PBE run on Fe3GaO6 (R3), -0.5% biaxial strain in the (0001) plane finished: largest local magnetic moment (spin contribution) = 3.769 Bohr magnetons, strain-induced change in total energy = 0.665 meV per atom, mean in-plane normal stress in the tension-positive convention = -1.813 GPa
PBE run on La₅CoSb₃ (P6₃/mcm, no. 193) finished: largest local magnetic moment (spin contribution) = 0.000 Bohr magnetons
PBE run on CdCr₂Se₄ (Fd3̄m, no. 227), on the lattice of CuCr2Se4 finished: largest local magnetic moment (spin contribution) = 2.724 Bohr magnetons
PBE run on La₂Fe₁₅Co₂ (R3̄m, no. 166) finished: largest local magnetic moment (spin contribution) = 2.500 Bohr magnetons
PBE run on H4CoO2Cl2 (Immm) finished: largest local magnetic moment (spin contribution) = 2.438 Bohr magnetons [experiment: H4CoO2Cl2 (C2/m): ordered moment 3.3 μB (single crystal, for Co, neutron diffraction)]
PBEsol run on CoZnO2 (P3m1), spins ferromagnetic finished: largest local magnetic moment (spin contribution) = 2.499 Bohr magnetons
r2SCAN run on MgCuZn₄O₆ (P3m1, no. 156) finished: largest local magnetic moment (spin contribution) = 0.624 Bohr magnetons
r2SCAN run on LiCaCoF₆ (Cc, no. 9) finished: largest local magnetic moment (spin contribution) = 3.250 Bohr magnetons
BLYP run on K₂SrNiN₆O₁₂ (Fm3̄, no. 202), at 3 GPa finished: largest local magnetic moment (spin contribution) = 1.356 Bohr magnetons
r2SCAN run on NaTi₄Ni₃O₁₂ (Im3̄, no. 204) finished: largest local magnetic moment (spin contribution) = 1.460 Bohr magnetons
HSE06 run on CrMoCN (P3m1), -2% biaxial strain in the (0001) plane finished: largest local magnetic moment (spin contribution) = 1.457 Bohr magnetons
r2SCAN run on Co2InFeO5 (P63/mmc) finished: largest local magnetic moment (spin contribution) = 4.040 Bohr magnetons
HSE06 run on NiPO₃, atomically thin sheet, on the lattice of TiPO3 finished: largest local magnetic moment (spin contribution) = 1.728 Bohr magnetons
RPBE run on Mn₂NiO₃ (P3̄m1, no. 164) finished: largest local magnetic moment (spin contribution) = 4.366 Bohr magnetons
PBE0 run on CdMnSe₂ (Cm, no. 8), +1.5% uniaxial strain along [001] finished: largest local magnetic moment (spin contribution) = 4.333 Bohr magnetons
LDA run on tetragonal EuTiO₃, +2.4% biaxial strain in the (001) plane, other dimensions held finished: largest local magnetic moment (spin contribution) = 6.489 Bohr magnetons, strain-induced change in total energy = 17.31 meV per atom, mean in-plane normal stress in the tension-positive convention = 9.701 GPa
r²SCAN+rVV10 run on CdNiCl4 (C2/m), -1.2% uniaxial strain along [010] finished: largest local magnetic moment (spin contribution) = 1.621 Bohr magnetons
PBE+U run on Li₂Ni₂MnO₆ (C2, no. 5) finished: largest local magnetic moment (spin contribution) = 3.150 Bohr magnetons
MS2 run on ZnMn₂O₄ (Imma, no. 74), -1% biaxial strain in the (001) plane finished: largest local magnetic moment (spin contribution) = 4.185 Bohr magnetons
PBE+U run on MgEuPb (Pnma, no. 62) finished: largest local magnetic moment (spin contribution) = 6.760 Bohr magnetons
PBE run on NaFeF3 (Cmcm), +1.5% biaxial strain in the (010) plane finished: largest local magnetic moment (spin contribution) = 3.565 Bohr magnetons [experiment: unstrained NaFeF3 (Pnma): ordered moment 4.242 μB (for Fe, powder neutron diffraction)]
PBE run on CdMnS₂ (Cm, no. 8) finished: largest local magnetic moment (spin contribution) = 4.012 Bohr magnetons
PBE+U run on PbNbVO₆ (R3, no. 146) finished: largest local magnetic moment (spin contribution) = 0.000 Bohr magnetons
PBE+U run on Ni₂In₂O₅ (Cmc2₁, no. 36) finished: largest local magnetic moment (spin contribution) = 1.810 Bohr magnetons
r2SCAN run on Na₆TiVO₇ (Pc, no. 7) finished: largest local magnetic moment (spin contribution) = 0.890 Bohr magnetons
r2SCAN run on Cs3Rb3CoO4 (P63mc) finished: largest local magnetic moment (spin contribution) = 2.570 Bohr magnetons
PBE+U run on CoGaAl₂O₆ (R3, no. 146) finished: largest local magnetic moment (spin contribution) = 0.000 Bohr magnetons
r²SCAN+rVV10 run on alpha-MnSO₄, spins alternating (001) planes finished: largest local magnetic moment (spin contribution) = 4.587 Bohr magnetons [experiment: MnSO4 (orthorhombic, Cmcm): ordered moment 4.8 μB (for Mn, 4.2 K)]
PBE run on CuFeZr₂O₆ (R3, no. 146) finished: largest local magnetic moment (spin contribution) = 3.716 Bohr magnetons
PBE run on ZnMn₃O₇ (R3̄, no. 148) finished: largest local magnetic moment (spin contribution) = 2.925 Bohr magnetons
HSE06 run on Ca2NiWO6 (Fm-3m) finished: largest local magnetic moment (spin contribution) = 1.711 Bohr magnetons [experiment: Ca2NiWO6 (P21/c): ordered moment 1.94 μB (for Ni, 10 K, neutron powder diffraction)]
PBE+U run on EuTi₄O₉ (Pmmn, no. 59) finished: largest local magnetic moment (spin contribution) = 6.650 Bohr magnetons